Calculated properties

NbRu (space group P4/mmm)
functional: revPBE
density of electronic states g(E) within roughly 0.2 eV on either side of the Fermi level: 1.158 states/eV per atom
mean Fermi velocity ⟨v_F⟩: 4.674 10⁵ m/s

ordered Ge0.5Si0.5O2 (space group Cmmm), +1.6% [100] uniaxial strain
functional: PBE+D3
average volume per atom: 9.0 Å³/atom

Si3CGe2 (space group Imm2), -2% [010] uniaxial strain
functional: PBE
average volume per atom: 17.2 Å³/atom

Ge4S2SeTe (space group Cm)
functional: HSE06@PBE
theoretical energy gap: 0.55 eV

SnO2 (space group Fd-3m), pressure: 1.5 GPa
functional: GLLB-SC
theoretical energy gap: 4.49 eV
expt.: SnO2 (rutile, P42/mnm) at ambient pressure: band gap 3.8 eV (powder, UV-vis-NIR diffuse reflectance)

Hf4CN3 (space group Cmmm)
functional: r2SCAN
average volume per atom: 11.7 Å³/atom

In2O (space group Pn-3m), pressure: 2 GPa
functional: BLYP
density of electronic states g(E) within roughly 0.2 eV on either side of the Fermi level: 0.492 states/eV per atom

ordered TiSe0.25S1.75, nanosheet
functional: PBEsol
E_vac − E_F: 5.67 eV

CoPSe3 (space group R-3), pressure: 4 GPa
functional: rev-vdW-DF2
average volume per atom: 18.1 Å³/atom

GaTe (space group P6_3mc)
functional: PBE+D4
remark: doubtful: the gap is so narrow that the bands may be crossed or inverted
theoretical minimum direct band gap: 0.460 eV
expt.: GaTe (P63/mmc): smallest direct gap 1.45 eV (film, optical transmission)

C4Si (space group R-3m)
functional: GFN1-xTB (tight binding)
elastic modulus C44: 214.3 GPa
Hill-averaged Poisson ratio: 0.207
Vickers hardness predicted by an empirical model: 36.82 GPa
polycrystalline longitudinal elastic wave velocity v_l: 14.16 km/s
transverse acoustic velocity v_T in polycrystalline form: 8.606 km/s
Debye temperature derived from elastic moduli: 1435 K

fluorite CaF2, +2% [001] uniaxial strain
functional: PBEsol
strain energy per atom: 2.004 meV/atom
uniaxial stress (+ tensile, − compressive): 2.830 GPa